First-principles data

optB88-vdW gives ZrSnGe3SiN8 [Pm] (remark: doubtful) a hole effective mass mh* harmonically averaged over directions of 1.495 m_e. PET-OMat-S (machine-learned potential) predicts that RuPt3GeSi3 [Pm, monoclinic] (remark: without LO-TO splitting) has a highest Γ-point phonon frequency of 396 cm⁻¹. MACE-MPA-0 (machine-learned potential) predicts that Ge2Sb2SeTe4 [Cm, monoclinic] (-1.6% equibiaxial strain in (001)) has an E_strain of 3.467 meV/atom and a direction-averaged in-plane stress σip (positive for tension) of -1.116 GPa. PBE predicts that orthorhombic barium titanate (uniaxial strain ∥ [100]: -2.4%) has a length of lattice vector a of 3.886 Å, a b of 5.880 Å, a lattice parameter c of 5.951 Å, a theoretical density of 5.694 g/cc, a mean distance to the closest neighbouring atom of 2.054 Å and a shortest center-to-vertex distance in the Ba coordination polyhedron of 2.781 Å. Measurements on BaTiO3 (Amm2) find a = 3.981, b = 5.671, c = 5.69 Å (diffraction, on the paper's own axes). Measurements on unstrained BaTiO3 (tetragonal, P4mm) find a density of 6.02 g/cm³ (calculated from crystal structure). PBEsol predicts that MnSnTa2O8 [C2/m, monoclinic] (+1.6% equibiaxial strain in (100)) has a length of lattice vector a of 8.666 Å, a b of 6.031 Å, a lattice parameter c of 6.718 Å, a theoretical density of 6.285 g/cc, a mean distance to the closest neighbouring atom of 1.878 Å and a shortest center-to-vertex distance in the Sn coordination polyhedron of 2.027 Å. Experiment gives unstrained MnSnTa2O8 (wodginite, C2/c) a density of 7.69 g/cm³ (single crystal, natural mineral). PET-OMat-S (machine-learned potential) gives Zr2FeCu3 [R-3m, rhombohedral] (remark: without LO-TO splitting) a highest Γ-point phonon frequency of 310 cm⁻¹. PBE+D3(BJ) predicts that epsilon-indium monoselenide [P-6m2, hexagonal] has a theoretical density of 5.543 g/cc, a mean distance to the closest neighbouring atom of 2.655 Å, a length of lattice vector a of 4.024 Å, a lattice parameter c of 16.56 Å and a minimum pair distance r_min around In sites of 2.655 Å. When it is measured, a = 4.005, c = 16.64 Å (X-ray diffraction). When InSe (phase not stated) is measured, the density is 5.55 g/cm³. HSE06@PBE predicts that BaAl2HfO6 [R32] has a calculated Eg^dir of 5.094 eV. PBEsol gives Al4PAs2Sb [Amm2] (on the lattice of Ga4PAs2Sb) a mean distance to the closest neighbouring atom of 2.435 Å and an average Al-site bond length (4 nearest neighbors) of 2.482 Å. r2SCAN gives La2FeAlO6 [P4/mmm, tetragonal] (P = 10 GPa) a near-Fermi-level density of states (DOS, window half-width ≈ 0.2 eV) of 0.231 states/eV per atom and an electron spin polarization in an energy window around EF of -53.14 %. PBEsol predicts that CrTaO4 (chromium tantalate) [I41md, tetragonal] (+0.8% equibiaxial strain in (110)) has a volume per atom of 10.8 Å³ per atom. PET-OMat-S (machine-learned potential) predicts that a sheet of WMoS2Se2 (+2.25% biaxial strain in its plane) has an E_strain of 13.04 meV/atom and a mean in-plane 2D stress (positive = tensile) of 2.958 N/m.